DFT results

Sr3Mg2Ag2As4 (strontium magnesium silver arsenide) (P-3m1) by r2SCAN → E_form -1.03 eV per atom
intermetallic V7Cu (Im-3m) by PET-OMAD-S (machine-learned potential) → E_form 0.05 eV per atom
CsNa2P (Fm-3m) by HSE06 → E_form -0.19 eV per atom
NbCoSi (niobium cobalt silicide) (F-43m) by r2SCAN+rVV10 → E_form -0.64 eV per atom
Hg2Pb2S3Te (R3m) by PBEsol → E_form -0.18 eV per atom
Ta4MgC2As (P-6m2) by PET-OMat-S (machine-learned potential) → E_form -0.45 eV per atom
Ni4BPb (P4/mmm) by r2SCAN → E_form 0.02 eV per atom
In2SbAs (P-4m2) by PBEsol+D3(BJ) (remark: doubtful: it includes the strain energy of another functional's geometry) → E_form -0.03 eV per atom
LaSb2 (lanthanum diantimonide) (Cmmm) by SevenNet-l3i5 (machine-learned potential) → E_form -0.87 eV per atom [lab value: LaSb2 (Cmce): formation enthalpy -276 kJ/mol (300 K, direct-reaction isoperibol calorimetry)]
MgHg3S2Se2 (R-3m) by HSE06 (remark: doubtful: it includes the strain energy of another functional's geometry) → E_form -0.40 eV per atom
intermetallic V3Co2 (C2/c) by HSE06 → E_form 0.26 eV per atom
Zr2NiRu (Pmc21) by r2SCAN → E_form -0.48 eV per atom
MnCaPH (P63mc) by HSE06 (remark: not the ground state; doubtful: it includes the strain energy of another functional's geometry) → E_form -0.64 eV per atom
NbHfCaNaO6 (F-43m) by r2SCAN → E_form -3.19 eV per atom
NiZn3Mn8O16 (nickel zinc manganese oxide) (P-4m2) by PBE+U → E_form -1.89 eV per atom
CrFe2ZnN (chromium iron zinc nitride) (P4/mmm) by GAM (remark: doubtful) → E_form 0.19 eV per atom